First-principles data

With r2SCAN+D3(BJ), we obtain for Mo2 Nb1 Se8 W1 in Pmm2 (under biaxial strain of +1.5% in the (010) plane) a V/N of 21.3 Å3/atom.
Calculations on Ti2Ta2Si3Ge in Pmm2 (+2.4% biaxial strain in the (001) plane) with GGA-PBE yield an electronic density of states near the Fermi level (within about 0.2 eV) of 0.525 states/eV per atom.
Calculations on CsCl-type CuZr (under biaxial strain of -2% in the (111) plane) with LDA+SOC yield an average electron speed at the Fermi level of 3.081 10⁵ m/s.
Calculations on ordered GeS0.25Te0.25Se0.5 in Pm (under biaxial strain of -1.5% in the (001) plane) with GGA-PBE yield an electron effective mass m* of 0.26 m0.
With r²SCAN, we obtain for Lu1 O3 Sc1 in P3m1 a calculated lowest direct bandgap of 4.335 eV.
Calculations on Ge7 Pb1 in P3m1 with SevenNet-0 (machine-learned potential) (remark: without LO-TO splitting) yield an ω_max(Γ) of 207 cm⁻¹.
With HSE06@PBE, we obtain for polar orthorhombic zirconium(IV) oxide (-1.5% uniaxial strain parallel to [010]) a calculated lowest direct bandgap of 5.966 eV. Experimentally, unstrained ZrO2 (monoclinic, P21/c) has a smallest direct gap of 5.3 eV (electron energy loss spectroscopy).
Calculations on Pb2CoTeO6 in P21/c with PBE+U yield a magnetic moment per atom of 0.00 μB/atom.
With PET-OMat-S (machine-learned potential), we obtain for Co1 Hf1 P1 Zr1 in P2_1/m (-1.5% uniaxial strain parallel to [100]) a V/N of 16.3 Å3/atom.
Calculations on GeBiGaSe4 in I-4m2 (at 3 GPa) with GGA-PBE yield a ΔV/V of -5.339 %.
Calculations on Al1 Co8 Ti1 W2 in P3m1 with EAM (force field) yield a B0 of 179 GPa.
With GGA-PBE, we obtain for Au1 Cu2 in I4/mmm (-1% uniaxial strain parallel to [110]) a V/N of 14.0 Å3/atom.
Calculations on 1T-HfSe2 in P-3m1 with HSE yield a calculated E_gap of 1.05 eV. In the lab, it shows a band gap of 1.0 eV (295 K, scanning tunnelling spectroscopy).
Calculations on titanium disilicide in Immm with GGA-PBEsol yield a V/N of 13.8 Å3/atom. As measured, TiSi2 (Fddd) has a volume of 14.14 Å³/atom (diffraction).
Calculations on Al4 Cu3 Pt1 in P4/mmm (under biaxial strain of +3% in the (001) plane) with GGA-PBEsol yield a lattice parameter along the a axis of 3.185 Å, a cell parameter along the c axis of 10.86 Å, a volumetric mass density of 7.441 g/cm^3, an average nearest-neighbor distance ⟨dNN⟩ of 2.621 Å, a shortest Pt–X distance (X in the first shell) of 2.650 Å and a longest Pt bond length in the first coordination shell of 3.185 Å.
With PET-OMAD-S (machine-learned potential), we obtain for ordered ZnS0.5Se0.5 in Pmn2_1 (under biaxial strain of +0.8% in the (010) plane) an E_strain of 1.021 meV/atom and a ⟨σ∥⟩ (tension positive) of 0.978 GPa.